hybrid DFT (HSE06) predicts that CrPS4 (space group C2/m) (-2.25% biaxial strain in the (001) plane) (remark: doubtful: the step to a band edge, which was taken from another method's bands, may not hold here) has a calculated E_gap of 1.80 eV. In the lab, unstrained CrPS4 (C2/m) shows an optical gap of 1.4 eV (optical absorption edge). DFT-PBEsol gives Ba2CaTi3O9 (space group Cmmm) (under +2.4% shear between [001] and [100]) an average nearest-neighbor distance of 2.112 Å, a minimum first-shell distance around Ti of 1.942 Å and a maximum distance from Ti to its first-shell neighbors of 1.998 Å. DFT-PBEsol predicts that bcc Sn (space group Im-3m) has a N(E) within ~0.2 eV of E_F of 0.581 states/eV per atom, a Fermi velocity averaged over the Fermi surface of 14.70 10⁵ m/s, an elastic tensor component C11 of 44.67 GPa, an elastic tensor component C12 of 59.08 GPa and an elastic tensor component C44 of 21.65 GPa. DFT-PBEsol gives C15 TiCo2 a N(E) within ~0.2 eV of E_F of 1.377 states/eV per atom. rigid-ion Morse (force field) predicts that ordered Sn0.5Ge0.5O2 (space group P21/c) ((001) plane strained biaxially by +1.6%, remaining dimensions unchanged) has a lowest optical phonon frequency at Γ (imaginary shown as negative) of 68.68 cm⁻¹. DFT-PBEsol gives ordered Si0.5Ge0.5 (space group R-3m) an a-axis lattice constant of 3.932 Å, a unit-cell parameter c of 19.22 Å, a calculated density of 3.898 g/cm3, an average nearest-neighbor distance of 2.377 Å, a minimum first-shell distance around Ge of 2.407 Å and a maximum distance from Ge to its first-shell neighbors of 2.463 Å. GLLB-SC predicts that InScO3 (space group P3m1) ((11-20) plane strained biaxially by +2.4%, remaining dimensions unchanged) has a calculated E_gap of 3.93 eV. DFT-PBE predicts that NiAg2 (space group Immm) (remark: doubtful: it includes the strain energy of another functional's geometry) has a formation energy from the elements of 0.25 eV per atom. DFT-PBEsol gives YSc2In2N5 (space group R3m) a conduction-band effective mass of 0.56 m₀. DFT-PBEsol gives CsScF4 (space group I-4m2) (in the CsGaF4 lattice) an elastic tensor component C44 of 14.83 GPa and a Poisson's ratio from the Hill-averaged bulk and shear moduli of 0.328. RPBE gives Sn2P (space group I41/amd) ((001) plane strained biaxially by +2.25%, remaining dimensions unchanged) a N(E) within ~0.2 eV of E_F of 0.392 states/eV per atom. DFT-PBE predicts that ordered Cd0.75Zn0.25Se (space group P3m1) (-1.5% equibiaxial strain in (0001)) has a V/N of 27.4 Å³/atom. DFT-PBE predicts that Ru4GeSi3 (space group R3) (remark: doubtful: it includes the strain energy of another functional's geometry) has a formation energy from the elements of -0.50 eV per atom. DFT-PBE gives cobalt(II) chromite (space group F-43m) (-0.75% equibiaxial strain in (111)) a max. atomic spin moment m_s of 2.818 Bohr magnetons, an elastic strain energy of 1.317 meV atom⁻¹ and a ⟨σ_∥⟩ (tension positive) of -2.409 GPa. DFT-PBEsol gives Hf5ZrN6 (space group P2/m) (+1% uniaxial strain along [010], other dimensions held) a N(E) within ~0.4 eV of E_F of 0.301 states/eV per atom, an elastic strain energy of 1.653 meV atom⁻¹ and a uniaxial stress σ (positive in tension) of 4.753 GPa. PET-OMat-S (machine-learned potential) predicts that LaGa2 (space group P6/mmm) (+0.75% equibiaxial strain in (0001)) (remark: without LO-TO splitting) has a highest-frequency Γ mode without LO–TO splitting of 226 cm⁻¹.